{"compound": "intermetallic Fe7Co5Ni2", "space_group": "No. 10", "system": "+2% biaxial strain in the (001) plane", "method": "PBEsol", "maximum distance from Co to its first-shell neighbors [angstrom]": 2.920, "out-of-plane strain ε⊥ for the (001) orientation [%]": -2.094}
{"compound": "spinel cobalt(II,III) sulfide", "system": "+1% biaxial strain in the (001) plane", "method": "PBEsol", "calculated band-gap energy [eV]": 0.00}
{"compound": "magnesium gallium indium oxide (MgGaInO4)", "space_group": "No. 74", "method": "HSE06@PBE", "calculated band-gap energy [eV]": 3.78}
{"compound": "MgAs2O6", "space_group": "P-421m", "method": "PBE0@PBE", "calculated Eg^dir [eV]": 2.492}
{"compound": "cadmium mercury sulfide (CdHgS2)", "space_group": "No. 31", "system": "on the lattice of CdHgSe2", "method": "PET-MAD-S 1.6 (machine-learned potential)", "bulk modulus K [GPa]": 29}
{"compound": "WSSe", "system": "free-standing 2D crystal, +1% uniaxial strain along a shortest lattice vector", "method": "PBEsol", "directionally averaged hole effective mass (harmonic mean) [m_e]": 0.419, "E_strain [meV per atom]": 1.066, "uniaxial stress (tension positive) [N/m]": 1.316}
{"compound": "magnesium monoxide (MgO)", "system": "free-standing 2D crystal", "method": "PBE", "conduction band minimum below the vacuum level [eV]": 1.57}
{"compound": "diamond cubic Si", "space_group": "Fd-3m", "method": "GFN1-xTB (tight binding)", "Hill-averaged shear modulus GH [GPa]": 46.83, "VRH Young's modulus [GPa]": 118.5, "stiffness matrix element C11 [GPa]": 129.1, "stiffness matrix element C12 [GPa]": 61.46, "stiffness matrix element C44 [GPa]": 58.24, "Hill-averaged Poisson ratio": 0.265, "expt.": "shear modulus = 63.7 GPa (diamond cubic, 300 K, square root of c44(c11-c12)/2 from single-crystal constants), Young's modulus = 162 GPa, C11 = 165.6 GPa (298 K), C12 = 64 GPa (cubic, single crystal, 298 K, adiabatic), C44 = 80 GPa (single crystal, 300 K), Poisson's ratio = 0.27 (single crystal, in (100) plane)"}
{"compound": "Cu4S3Se", "space_group": "No. 156", "method": "PBE", "mean atomic volume [A^3/atom]": 18.5}
{"compound": "LuH3O3", "space_group": "P63", "system": "-3% biaxial strain in the (11-20) plane", "method": "PBE", "directionally averaged hole effective mass (harmonic mean) [m_e]": 1.126}
{"compound": "Ba2BiNbO6", "space_group": "P4/mmm", "system": "at 7.5 GPa", "method": "r2SCAN", "near-Fermi-level density of states (DOS, window half-width ≈ 0.2 eV) [states/eV per atom]": 0.129}
{"compound": "aluminium nitride (AlN)", "system": "+1.6% biaxial strain in the (10-10) plane", "method": "HSEsol", "calculated Eg^dir [eV]": 5.654, "expt.": "unstrained AlN (2H wurtzite, P63mc): band gap = 6.3 eV (direct)"}